rutile tin(IV) oxide; r2SCAN (remark: doubtful: it includes the strain energy of another functional's geometry); formation enthalpy -1.9 eV atom⁻¹ [experimental value: formation enthalpy = -577.63 kJ/mol (tetragonal, 298 K)]
trigonal GeSi₃ (P3m1, no. 156), -2.4% biaxial strain in the (0001) plane; Tersoff (force field); E_strain 15.95 meV/atom; mean in-plane stress (negative in compression) -5.293 GPa
δ-hafnium(III) nitride; rSCAN; density of states within about 0.2 eV of the Fermi energy 0.293 states/eV per atom; mean magnitude of the group velocity on the Fermi surface 11.22 10⁵ m/s
orthorhombic BaCaTi₂O₆ (Imm2, no. 44); r2SCAN (remark: doubtful); reciprocal of the direction-averaged inverse hole effective mass 1.406 m_e
monoclinic NaLiAs₂Se₄ (Cm, no. 8), +2% uniaxial strain along [010]; mBJ; reciprocal of the direction-averaged inverse hole effective mass 0.623 m_e
monoclinic Sn₅Ge₁₁ (Pm, no. 6), +0.8% biaxial strain in the (001) plane; PET-OMat-S (machine-learned potential); mean atomic volume 28 A^3/atom
trigonal Nb₅TiN₆ (P3̄m1, no. 164); SevenNet-l3i5 (machine-learned potential); shear modulus (VRH average) 70.47 GPa; polycrystalline Young's modulus (Hill) 195.0 GPa; stiffness matrix element C11 366.2 GPa; stiffness matrix element C12 195.3 GPa; stiffness matrix element C13 265.7 GPa; stiffness matrix element C33 345.6 GPa
trigonal Ce₂ZrO₆ (P3̄m1, no. 164); PBEsol; formation enthalpy -3.5 eV atom⁻¹
rhombohedral Hg₂AsF (R3m, no. 160); SevenNet-0 (machine-learned potential) (remark: doubtful: it relaxed to a cell whose proportions differ from the given one's by over 8%); formation enthalpy -0.4 eV atom⁻¹
Cr3Si-type V₃Ge, -4.5% biaxial strain in the (001) plane, other dimensions held; r2SCAN; average nearest-neighbor distance 2.324 Å; smallest first-neighbour distance of germanium 2.547 Å; longest Ge–neighbour distance in the first coordination sphere 2.610 Å
orthorhombic Ti₂HfCN₂ (Imm2, no. 44), +1% uniaxial strain along [100]; LDA (VWN); computed electronic band gap 0.0 eV
rhombohedral Na₂TiWO₆ (R3, no. 146), -1% uniaxial strain along [11-20]; PBE; E_strain 0.520 meV/atom; uniaxial stress σ (positive in tension) -1.413 GPa
rhombohedral Mg₂TiGeO₆ (R3, no. 146); revTPSS (remark: doubtful: it includes the strain energy of another functional's geometry); formation enthalpy -2.6 eV atom⁻¹
α-quartz SiO2 (P3221); PBEsol+D3(BJ)-ATM; mean atomic volume 12 A^3/atom [experimental value: volume = 12.58 Å³/atom (298 K, diffraction)]
hexagonal diamond Si (P63/mmc), +2.4% uniaxial strain along [0001]; rSCAN; reciprocal of the direction-averaged inverse hole effective mass 0.260 m_e; E_strain 7.552 meV/atom; uniaxial stress σ (positive in tension) 4.968 GPa [experimental value: unstrained Si (phase not stated): hole mass = 0.16 m_e (lowest hole mass)]
niobium(IV) selenide, sheet; r2SCAN+rVV10; work function 5.7 eV
tetragonal Cu₂ZnGeTe₄ (I4̄2m, no. 121), +2% biaxial strain in the (100) plane; PBE+D3(BJ); mean atomic volume 27 A^3/atom
Be2Ge (Fm-3m), +2.25% biaxial strain in the (110) plane, other dimensions held; PBE; density of states within about 0.2 eV of the Fermi energy 0.107 states/eV per atom; E_strain 8.988 meV/atom; mean in-plane stress (negative in compression) 4.760 GPa
orthorhombic TaNbSiGe (Pmm2, no. 25), at 3 GPa; LDA; computed electronic band gap 0.0 eV
BiScO3 (R3c), -1.5% biaxial strain in the (0001) plane, other dimensions held; HSE06; computed direct band gap 4.301 eV
rock-salt lead monoselenide (Fm3̄m, no. 225); WC; computed direct band gap 0.335 eV [experimental value: smallest direct gap = 0.29 eV (rocksalt, 300 K, direct)]
tetragonal GaAlP₂ (P4̄m2, no. 115); PBE; bulk elastic modulus 79 GPa
orthorhombic hafnium dioxide (Pca2₁, no. 29); HSEsol; computed electronic band gap 6.0 eV [experimental value: HfO2 (monoclinic, P21/c): band gap = 5.7 eV]
tetragonal Ti₂TaNbRu₄ (P4/mmm, no. 123), +2% uniaxial strain along [110]; PBE (remark: doubtful); density of states within about 0.2 eV of the Fermi energy 0.868 states/eV per atom